DFT results

DFT-PBE predicts that CrB-type VB has a mean density of states in a window of roughly ±0.2 eV centred on E<sub>F</sub> of 0.294 states/eV per atom and a ⟨v<sub>F</sub>⟩ of 3.986 10⁵ m/s.

DFT-PBEsol gives rock-salt NaCl in Fm-3m (remark: without LO-TO splitting) a highest phonon wavenumber at q = 0 (without LO–TO splitting) of 171 cm-1. In the lab, NaCl (Fm-3m) shows a highest zone-centre phonon of 164 cm⁻¹ (film, far-infrared transmission).

MACE-MPA-0 (machine-learned potential) gives TiSiC<sub>2</sub> in P3m1 an average volume per atom of 11.7 Å³ per atom.

DFT-PBEsol gives the sodium magnesium zinc arsenide Na<sub>4</sub>MgZn<sub>3</sub>As<sub>4</sub> in I-42m an aggregate compressional wave velocity V<sub>P</sub> of 4.207 km s⁻¹, a polycrystalline shear wave velocity of 2.409 km s⁻¹ and a Θ<sub>D</sub> (elastic) of 290.8 K.

DFT (r2SCAN) gives B1 YS an electrical resistivity at 300 K of 25.6 uOhm cm.

PET-OMat-S (machine-learned potential) gives Y<sub>2</sub>C electride in R-3m an average volume per atom of 22.9 Å³ per atom. In the lab, Y2C (R-3m) shows a volume of 22.71 Å³/atom (diffraction).

PBEsol on HSE06 bands + SOC gives rocksalt SrS (+3% shear strain between [001] and [110]) an electron mobility (directional average, 300 K) of 55.84 cm² V⁻¹ s⁻¹.

DFT-PBEsol gives MoSiAs in P4/nmm a ΔH<sub>f</sub> of -0.33 eV per atom.

DFT-PBEsol gives NbWCN in P3m1 a density of 11.92 g cm⁻³, a mean nearest-neighbor separation of 2.194 Å, a cell length a of 2.901 Å, a c of 5.786 Å and an average W-site bond length (6 nearest neighbors) of 2.184 Å.

DFT-PBEsol predicts that the palladium telluride PdTe<sub>2</sub> in P-3m1 (-1.2% biaxial strain in the (0001) plane) has a cell length a of 3.991 Å, a c of 5.148 Å, a density of 8.455 g cm⁻³, a mean nearest-neighbor separation of 2.688 Å, a min. Te–1NN distance of 2.688 Å and a longest Te–X distance (X = first-shell neighbor) of 2.688 Å. As measured, unstrained PdTe2 (CdI2 type, P-3m1) has a density of 8.29 g/cm³ (polycrystal). As measured, unstrained PdTe2 (P-3m1) has a = 4.024, c = 5.113 Å (113 K, diffraction).

DFT-PBEsol predicts that B2 AlRu in Pm-3m has an average volume per atom of 13.2 Å³ per atom. When AlRu (Pm-3m) is measured, the volume is 13.39 Å³/atom (diffraction).

DFT-PBEsol predicts that MAX-phase AlTi<sub>2</sub>N has a cell length a of 2.965 Å, a c of 13.53 Å, a density of 4.409 g cm⁻³ and a mean nearest-neighbor separation of 2.250 Å. In the lab, AlTi2N (P63/mmc) shows a = 2.994, c = 13.61 Å (H phase, hexagonal) and a density of 4.31 g/cm³ (hexagonal H phase, 298 K, calculated from lattice parameters).

DFT-PBEsol predicts that HfCu2In in Fm-3m has a B<sub>0</sub> of 139 GPa.

DFT-PBEsol predicts that the gallium aluminum nitride GaAlN<sub>2</sub> in R-3m (-0.8% uniaxial strain along [0001]) has a cell length a of 2.927 Å, a c of 14.21 Å, a density of 5.892 g cm⁻³, a mean nearest-neighbor separation of 2.050 Å, a min. N–1NN distance of 2.036 Å and a longest N–X distance (X = first-shell neighbor) of 2.092 Å.

DFT-PBEsol predicts that NaCl-type CaS has a hole effective mass m<sub>h</sub>* harmonically averaged over directions of 0.473 m_e, a G<sub>VRH</sub> of 42.14 GPa, an E<sub>VRH</sub> of 103.0 GPa, an elastic tensor component C<sub>11</sub> of 139.2 GPa and an elastic tensor component C<sub>12</sub> of 23.12 GPa.

DFT-PBEsol gives omega-phase Ti an average volume per atom of 16.4 Å³ per atom. As measured, Ti (P63/mmc) has a volume of 17.64 Å³/atom (diffraction).